Simulation summary

## Na2HgGeO4 (Pmn21)
DFT (r2SCAN) results
B0: 71 GPa

## TiZr2Ba3O9 (P-3m1)
hybrid DFT (HSE06) results
ΔEf: -3.35 eV/atom

## Zn2Li5N3 (R-3m)
DFT (r2SCAN) results
volume: 9.9 Å³ per atom

## AlSrLiN2 (P2/m)
HSEsol results
ΔEf: -0.98 eV/atom

## MgLa2SiN4 (P2_1/m)
r²SCAN+rVV10 results
total magnetic moment per atom: 0.00 μB/atom

## Sm3Re2O9 (P-1)
hybrid DFT (HSE06) results
remark: 4f levels left out
theoretical direct gap Eg^dir: 1.27 eV
theoretical Eg (with SOC): 1.07 eV

## SiB38N37 (P3)
DFT (r2SCAN) results
remark: the magnetic order is undecided
total magnetic moment per atom: 0.01 μB/atom

## BaSiH4 (Pnma)
G0W0 with spin-orbit coupling results
theoretical band gap Eg: 3.11 eV

## Be2TeSe (Pmc21), (110) surface
r²SCAN+rVV10 results
surface energy σ: 0.54 J/m²

## Mn2AsTe (I-42d)
DFT (r2SCAN) results
calculated density: 4.72 g/cm^3
formation energy with respect to competing phases: 202 meV/atom
E_coh: 3.22 eV/atom
density of states at the Fermi level: 0.29 per eV per atom

## Zn4Se3F2 (I4_1/amd)
hybrid DFT (HSE06) results
theoretical direct gap Eg^dir: 2.96 eV

## MgAl12 (R-3)
DFT (r2SCAN) results
calculated density: 2.72 g/cm^3
formation energy with respect to competing phases: 14 meV/atom
E_coh: 3.44 eV/atom
density of states at the Fermi level: 0.35 per eV per atom

## CrWTa5C5 (I4mm)
DFT (r2SCAN) results
ΔEf: -0.56 eV/atom

## Pd8Ta4C (Cmmm)
DFT (r2SCAN) results
total magnetic moment per atom: 0.00 μB/atom

## PdSi9 (R-3m)
DFT (r2SCAN) results
B0: 101 GPa

## (100)-oriented Ga2Ni3GeSi3 surface (Cm), spin-restricted
DFT (r2SCAN) results
surface energy σ: 1.34 J/m²

## (10-14)-oriented Hf2HgLuN2 surface (P6_3/mmc)
DFT (r2SCAN) results
surface energy σ: 1.74 J/m²

## ZrMg22Tb6 (R3m)
DFT (r2SCAN) results
remark: 4f moments left out
maximum local magnetic moment: 0.44 μB
magnetisation μ0M: 0.03 T
Fermi-level spin polarization magnitude: 1 %

## Ni5La9O19 (Fmm2)
hybrid DFT (HSE06) results
theoretical band gap Eg: 2.28 eV

## MgAg15SiP15N32 (P1)
r²SCANh results
total magnetic moment per atom: 0.00 μB/atom

## V12Ag11IF72 (Cm), spin-restricted
DFT (r2SCAN) results
theoretical band gap Eg: 0.81 eV

## (102)-oriented TaLaCaSrO6 surface (P2_1)
DFT (r2SCAN) results
surface energy σ: 1.28 J/m²

## (100)-oriented AgLiF4 surface (I4/mcm)
r²SCAN+rVV10 results
remark: the crystal distorts in a learned potential
semilocal EA: 7.77 eV
semilocal ionization energy: 9.28 eV

## MoTi7N8 (P4/mmm)
DFT (r2SCAN) results
total magnetic moment per atom: 0.00 μB/atom

## SrCa3Ga4Al2O14 (Cm)
hybrid DFT (HSE06) results
ΔEf: -2.51 eV/atom

## La4AcNi2Pd2In (P2/m)
DFT (r2SCAN) results
calculated density: 7.93 g/cm^3
formation energy with respect to competing phases: 42 meV/atom
E_coh: 4.45 eV/atom
density of states at the Fermi level: 0.79 per eV per atom

## GaSe (C2/m)
r²SCAN+rVV10 results
ΔEf: -0.66 eV/atom
experimental value: GaSe (phase not stated): formation enthalpy = -38 kcal/mol, or -0.824 eV/atom (298 K)

## Ag2RaGeS4 (I222), carriers: holes
HSE06 with spin-orbit coupling where it matters, at 300 K results
HSE06 hole DOS mass: 0.49 m₀

## Al4RhRa (Pmma)
DFT (PBEsol) results
B0: 57 GPa

## CrMnFeAl3Si3 (C2/m)
DFT (r2SCAN) results
shear modulus: 150 GPa
modulus of elasticity in tension: 353 GPa

## YAl2Ge2 (P-3m1), (01-12) surface
DFT (r2SCAN) results
work function: 4.16 eV

## inverse perovskite Ba3GeO (Pnma)
hybrid DFT (HSE06) results
theoretical direct gap Eg^dir: 0.64 eV
theoretical Eg (with SOC): 0.63 eV
experimental value: optical gap = 0.58 eV (at an unstated temperature, by diffuse reflectance, on a polycrystal), band gap = 0.58 eV (orthorhombic inverse perovskite, ceramic, 300 K, diffuse reflectance)